Simulation summary

Ca2PbZrO6 (R-3) was studied in DFT (r2SCAN), where its energy of formation equals -2.77 eV/atom.
KZr3O2N2 (P63mc) was studied in DFT-PBEsol, where its energy of formation equals -2.23 eV/atom.
La5LuSi12N22 (P4nc) was studied in hybrid DFT (HSE06), where its energy of formation equals -1.41 eV/atom.
Within DFT (r2SCAN), MgIn14TcO24 (P1) is found to have an energy of formation of -1.88 eV/atom.
NaGdOs3Si3 (P4/nmm) was studied in DFT (r2SCAN), where its energy of formation equals -0.45 eV/atom.
Within DFT (r2SCAN), TiTaNbMo2Tc2 (Pnma) is found to have an energy of formation of -0.40 eV/atom.
Within DFT (r2SCAN), MgRu30Zn4Si (C2/m) is found to have an energy of formation of -0.03 eV/atom.
La2NiSi (Amm2) was studied in DFT (r2SCAN), where its energy of formation equals -0.57 eV/atom.
Within DFT (r2SCAN), CuCrHfS4 (Imma) is found to have an energy of formation of -1.25 eV/atom.
ScNiB3 (P3m1) was studied in DFT (r2SCAN), where its energy of formation equals -0.56 eV/atom.
Within DFT (r2SCAN), Sc3Hf6Ti3AsTe23 (P31m) is found to have an energy of formation of -0.91 eV/atom.
Within revTPSS, Sc4Ir7As6 (Im-3m) is found to have an energy of formation of -0.80 eV/atom.
Within DFT (r2SCAN), Ca2Bi2O7 (Imma) is found to have an energy of formation of -1.86 eV/atom.
Experimentally, Sr2UO4.5 (alloy) has a formation enthalpy of -2494 kJ/mol (298.15 K, solution calorimetry). Within r²SCAN+U, Sr4U2O9 (P21/c) is found to have an energy of formation of -3.45 eV/atom.
TlSr2RuO6 (P21/c) was studied in DFT (r2SCAN), where its energy of formation equals -1.93 eV/atom.
sodium metathioborate (I-42d) was studied in DFT (r2SCAN), where its energy of formation equals -0.84 eV/atom.
Ba23GeSb8(BO3)8 (P3m1) was studied in DFT (r2SCAN), where its energy of formation equals -2.48 eV/atom.
Within DFT (r2SCAN), Ta3NbMn4Co8Sb8 (R3m) is found to have an energy of formation of -0.27 eV/atom.
Within DFT (r2SCAN), Be4WN4 (P3m1) is found to have an energy of formation of -1.05 eV/atom.
Within DFT (r2SCAN), NdCoSi (P4/nmm) is found to have an energy of formation of -0.64 eV/atom.
Within DFT (r2SCAN), YBiV2O8 (I-4m2) is found to have an energy of formation of -2.70 eV/atom.
Mg2Sc7InTiTe14Se2 (R3m) was studied in r²SCAN+rVV10, where its energy of formation equals -1.23 eV/atom.
La8ScTi3Ru4O24 (P-1) was studied in DFT (r2SCAN), where its energy of formation equals -3.07 eV/atom.
When Mn2Sb (P4/nmm) is measured, the formation enthalpy is -27 kJ/mol (give or take 0.015, at 298 K, by direct synthesis calorimetry). dimanganese antimonide (Cmcm) was studied in DFT (r2SCAN), where its energy of formation equals -0.04 eV/atom.